Computed values

zinc-blende AlAs (F-43m), -0.8% uniaxial strain along [001]
functional: DFT-PBEsol
D_calc: 3.701 g cm⁻³
mean nearest-neighbor separation: 2.458 Å
distance from arsenic to the closest atom in its first coordination shell: 2.458 Å
maximum distance from As to its first-shell neighbors: 2.458 Å
mean ε_trans: 0.271 %
lab value: unstrained AlAs (cubic, F-43m): density = 3.76 g/cm³ (300 K)

ScAl2N3 (P3m1), on the lattice of GaAl2N3
functional: DFT-PBEsol
effective mass of electrons: 0.97 m₀

TiWMoAl5 (P4/mmm)
functional: DFT-PBE
remark: doubtful: it includes the strain energy of another functional's geometry
E_form: -0.17 eV per atom

HfMoC (R3m)
functional: DFT (LDA)
density of electronic states g(E) within roughly 0.2 eV on either side of the Fermi level: 0.635 states/eV per atom
average Fermi velocity: 3.395 10⁵ m/s

K2S (Fm-3m)
functional: PET-OMat-S (machine-learned potential)
cell volume per atom: 34.7 A^3/atom
lab value: volume = 33.65 Å³/atom (diffraction)

beta-Sn (I41/amd), +1.6% biaxial strain in the (001) plane
functional: DFT-r2SCAN
cell volume per atom: 28.0 A^3/atom
lab value: unstrained Sn (I41/amd): volume = 27.05 Å³/atom (diffraction)

TaNbN (P3m1)
functional: DFT-r2SCAN
remark: without LO-TO splitting
highest optical phonon frequency at Γ: 543 cm⁻¹

CsCl-type MgPd
functional: DFT-PBE
density of electronic states g(E) within roughly 0.2 eV on either side of the Fermi level: 0.428 states/eV per atom
Drude ħω_p (rms average over x, y and z): 7.626 eV
direction-averaged resistivity scaling figure of merit (ρ_0λ): 7.973 10⁻¹⁶ Ω m²

NaSbF6 (Fm-3m), at 1.5 GPa
functional: PBE0@PBE
calculated lowest direct bandgap: 8.583 eV

YScSb2 (P4/mmm)
functional: DFT-PBE
excess enthalpy over a mechanical mixture of Fm-3m YSb and Fm-3m ScSb: 34.09 meV atom⁻¹

HfSiC2 (P3m1), (0001)-plane biaxial strain: +0.8%
functional: DFT-PBEsol
incompressibility: 165 GPa

GaBP2 (P-4m2)
functional: HSE06@PBE
calculated band-gap energy: 1.06 eV